First-principles data

[PBE] zinc blende SnGe, under an applied pressure of 4.5 GPa: total DOS at the Fermi energy = 0.015 states/eV per atom
[SevenNet-0 (machine-learned potential)] Sn₃Si₂GeS₁₂ [P1]: lowest zone-center optical phonon frequency (negative if imaginary) = 40.61 cm⁻¹
[PBE0@PBE] InGaAl₄N₆ [P3m1], under an applied pressure of 7.5 GPa: calculated VBM–CBM gap = 3.39 eV
[PBEsol] Sc5YN6 [P2/m]: formation energy per atom = -2.03 eV per atom
[PBEsol] FeCoPtNi [Pmmm]: mean atomic volume = 11.9 A^3/atom
[PBEsol] Ru₃Ag [Cmmm]: crystal density = 12.18 g/cm3, mean nearest-neighbour (NN) spacing = 2.696 Å, a = 5.411 Å, unit-cell edge length b = 7.685 Å, c-axis length = 2.696 Å, mean bond length between the Ru site and its 12 nearest neighbours = 2.706 Å
[HSE06@PBE] Al2TeSe [P63mc]: calculated VBM–CBM gap = 1.55 eV
[LDA] ZrSnO₄ [P-3m1], under biaxial strain of -1.5% in the (0001) plane: mean atomic volume = 12.8 A^3/atom
[GFN1-xTB (tight binding)] Pb₂SeTe [P4mm], uniaxially strained by +0.5% along [001]: strain energy = 0.097 meV per atom, applied uniaxial stress (σ > 0 for tension) = 0.214 GPa
[GLLB-SC] CdZnSe₂ [P3m1], uniaxially strained by +1.5% along [0001]: calculated VBM–CBM gap = 1.52 eV [experiment: unstrained CdZnSe2 (alloy, F-43m): band gap 2.1 eV (experimental value quoted from Adachi's 2009 compilation)]
[r2SCAN+D3(BJ)] HfZrSn₂S₈ [Pm], under biaxial strain of +2% in the (001) plane: calculated VBM–CBM gap = 1.22 eV
[PBEsol] rock salt lead telluride [Fm-3m], under an applied pressure of 2 GPa: mean atomic volume = 32.1 A^3/atom [experiment: PbTe (Fm-3m) at ambient pressure: volume 29.18 Å³/atom (diffraction)]